Within DFT-LDA, Ca$_{2}$GeN$_{4}$Ti (space group I$\bar{4}$) ((001)-plane biaxial strain: -3%) is found to have a conduction-band effective mass of 0.95 m_e.
Within GGA-PBEsol, tetragonal GeS$_{2}$ (space group I$\bar{4}$2d) ((110)-plane biaxial strain: -1.5%) is found to have a mean atomic volume of 23 Å3/atom. Experimentally, unstrained GeS2 (I-42d) has a volume of 22.88 Å³/atom (diffraction).
Within SevenNet-l3i5 (machine-learned potential), delafossite CuInO2 (space group R-3m) (+1.6% biaxial strain in the (11-20) plane) is found to have a strain energy per atom of 5.320 meV/atom and a half-trace of the in-plane stress tensor (compression negative) of 3.712 GPa.
Within LAK, HfZr$_{3}$Se$_{8}$ (hafnium zirconium selenide) (space group Amm2) (remark: doubtful: it includes the strain energy of another functional's geometry) is found to have an E$_{f}$ of -1.2 eV atom⁻¹.
Within SCC-DFTB (tight binding), face-centered cubic Ag (under uniaxial strain of +3.6% in the [110] direction) is found to have a calculated E$_{g}$ of 0.0 eV. As measured, unstrained Ag (Fm-3m) has a band gap of 0 eV (a metal, no gap).
TiPtSi4 (space group Amm2) was studied in GGA-PBEsol, where its mean atomic volume equals 14 Å3/atom.
Within r²SCAN+rVV10, NiAs-type CrSb (space group P6$_{3}$/mmc) (pressure: 10 GPa) is found to have a net magnetic moment μ of 1.3 μB per atom.
Within SevenNet-0 (machine-learned potential), LaLuAl2O6 (space group R32) (remark: without LO-TO splitting) is found to have a highest Γ-point phonon frequency of 734 cm⁻¹.